Task: estimate the hybrid DFT (HSE06) result for rhombohedral KScIn<sub>2</sub>Br<sub>6</sub> [R3] (R3 order with 80% unlike pairs).
Answer: volume 37 Å³/atom

Task: estimate the DFT (r2SCAN) result for monoclinic Zr<sub>4</sub>Ir<sub>4</sub>Si<sub>3</sub>Ge [Pm] (-4.5% uniaxial strain along [100]).
Answer: volume 16 Å³/atom

Q: What does PET-OMAD-S (machine-learned potential) give for triclinic Si<sub>4</sub>CSn<sub>2</sub>Ge [P1] (Cm order with 67% unlike pairs)?
A: The volume is 20 Å³/atom.

Q: What does DFT-PBEsol give for orthorhombic Ir<sub>7</sub>Ag [Fmm2]?
A: The volume is 14 Å³/atom.

Q: What does hybrid DFT (HSE06) give for rhombohedral Mo<sub>3</sub>Co<sub>3</sub>Al<sub>2</sub> [R32]?
A: The volume is 13 Å³/atom.

Q: What does optPBE-vdW give for trigonal Cs<sub>2</sub>La<sub>2</sub>TeSe<sub>3</sub> [P3m1]?
A: The volume is 38 Å³/atom.

Q: What does hybrid DFT (HSE06) give for chalcopyrite ZnSnSb<sub>2</sub> (+1.6% uniaxial strain along [110])?
A: The volume is 32 Å³/atom.

Q: What does PET-MAD-S 1.6 (machine-learned potential) give for orthorhombic TaAsTe [Immm]?
A: The volume is 21 Å³/atom.

Task: estimate the PET-OMat-S (machine-learned potential) result for tetragonal ZrNbPd<sub>12</sub>Sb<sub>2</sub> [I4/mmm].
Answer: volume 16 Å³/atom

Measurements on unstrained NpSn3 (Pm-3m) find a volume of 24.77 Å³/atom (diffraction).
Task: estimate the DFT-PBEsol result for NpSn3 [P4/mmm] (+1.5% biaxial strain in the (100) plane).
Answer: volume 24 Å³/atom

Task: estimate the DFT-PBEsol result for tetragonal CeNi<sub>2</sub>P<sub>2</sub> [I4/mmm] (-1.6% biaxial strain in the (100) plane).
Answer: volume 14 Å³/atom

Task: estimate the SevenNet-l3i5 (machine-learned potential) result for trigonal SrSbAsO<sub>6</sub> [P-31m].
Answer: volume 14 Å³/atom